Computed values

ordered Ge0.5Si0.5O2 (P2_1, no. 4), (100) plane strained biaxially by -1.2% / PBE+D3 / m_e* 0.60 m_0
Y2Mn2O3S3 (P-4m2, no. 115) / PBEsol / net magnetization 0.73 μ_B/atom
Sr2CaZr2O7 (I4mm, no. 107) / r2SCAN / m_e* 0.55 m_0
hcp Ru (P63/mmc) / PBEsol / N(E) within ~0.2 eV of E_F 0.789 states/eV per atom / arithmetic mean of the Voigt and Reuss shear moduli 221.0 GPa / isotropic Young's modulus in the Voigt–Reuss–Hill (VRH) scheme 547.5 GPa / C11 635.0 GPa / C12 198.9 GPa / C13 189.9 GPa [measured: shear modulus = 173 GPa (hcp, 298 K, annealed), Young's modulus = 422 GPa (hcp), C11 = 563 GPa (hcp, 300 K), C12 = 187.4 GPa (hexagonal, single crystal, 293 K, ultrasonic), C13 = 168.2 GPa (hcp, single crystal, 298 K, adiabatic)]
Ba2OTe (P3m1) / PBE / m_e* 0.35 m_0
V3ReS4Se4 (P-6m2) / r²SCAN+rVV10 / net magnetization 0.27 μ_B/atom
Ag2PdSn (Pm, no. 6) / CHGNet 0.3.0 (machine-learned potential) (remark: doubtful: it relaxed to a cell whose proportions differ from the given one's by over 8%) / mean atomic volume 18.7 A^3/atom
Cs2LiGaH4F2 (C2/m) / PBE+D4 (remark: doubtful) / hole effective mass (harmonic mean over directions) 0.966 m_0
ordered Na0.5Li0.5NbO3 (R3, no. 146), (0001) plane strained biaxially by +2.4% / mBJ (remark: doubtful: the k-points may have missed a band edge, or a crossing of bands) / m_e* 1.43 m_0
ordered ReSe1.5S0.5, sheet / PBE (remark: doubtful) / E_vac − E_F 4.43 eV
ordered CdSe0.5Te0.5 (P-4m2, no. 115) / Stillinger-Weber (force field) / B_0 47 GPa
Bi2TiAlO6 (P4/mmm, no. 123), at 6 GPa / PBE / total DOS at the Fermi energy 0.301 states/eV per atom
PbTi2SnO6 (P4/mmm), at 1.5 GPa / PBEsol / mean atomic volume 11.9 A^3/atom
Mn3AlC (Pm-3m, no. 221) / PBE / mean atomic volume 11.0 A^3/atom
TmHg (Pm-3m, no. 221) / PET-OMat-S (machine-learned potential) (remark: without LO-TO splitting) / ω_max(Γ) 76 cm⁻¹
GeSi3O8 (C2/m), -1% uniaxial strain along [001] / PET-MAD-S 1.6 (machine-learned potential) / mean atomic volume 8.1 A^3/atom
FeCo3 (P4/mmm) / PW91 / N(E) within ~0.2 eV of E_F 1.069 states/eV per atom / mean Fermi velocity ⟨v_F⟩ 3.095 10⁵ m/s / near-E_F spin polarization -66.89 % / max. atomic spin moment m_s 2.604 Bohr magnetons
Zn3Pt3Si2 (Pmmm), at 12 GPa / PBEsol / N(E) within ~0.2 eV of E_F 0.267 states/eV per atom
AuTeI (P2_1/c, no. 14), (010) plane strained biaxially by -3% / SevenNet-l3i5+D3(BJ) (machine-learned potential) (remark: doubtful: it relaxed to a cell whose proportions differ from the given one's by over 8%) / mean atomic volume 29.8 A^3/atom [measured: unstrained AuTeI (P21/c): volume = 32.36 Å³/atom (diffraction)]
Mg2PtGa (F-43m, no. 216) / PBE / density ρ 7.840 g/cm3 / mean distance to the closest neighbouring atom 2.783 Å / cell parameter a 6.428 Å / mean Mg-site bond distance (CN = 8) 2.783 Å
TaGaP (P-62m, no. 189), uniaxially strained by +0.5% along [0001] / MACE-MPA-0 (machine-learned potential) / strain energy per atom 0.215 meV atom⁻¹ / stress along the uniaxial loading direction (positive for tension) 0.866 GPa
Heusler TiFe2Sn (Fm-3m, no. 225), (001) plane strained biaxially by -1.5% / LDA (remark: doubtful) / N(E) within ~0.2 eV of E_F 0.175 states/eV per atom
Cs2LiVO4 (Cmc2_1, no. 36), (001) plane strained biaxially by -1% / PBEsol / strain energy per atom 1.049 meV atom⁻¹ / mean in-plane stress σ_∥ (positive = tensile) -0.733 GPa
CaF2-type nickel disilicide, (001) plane strained biaxially by +2.4% / MACE-MPA-0 (machine-learned potential) / mean atomic volume 13.7 A^3/atom [measured: unstrained NiSi2 (Fm-3m): volume = 13.17 Å³/atom (diffraction)]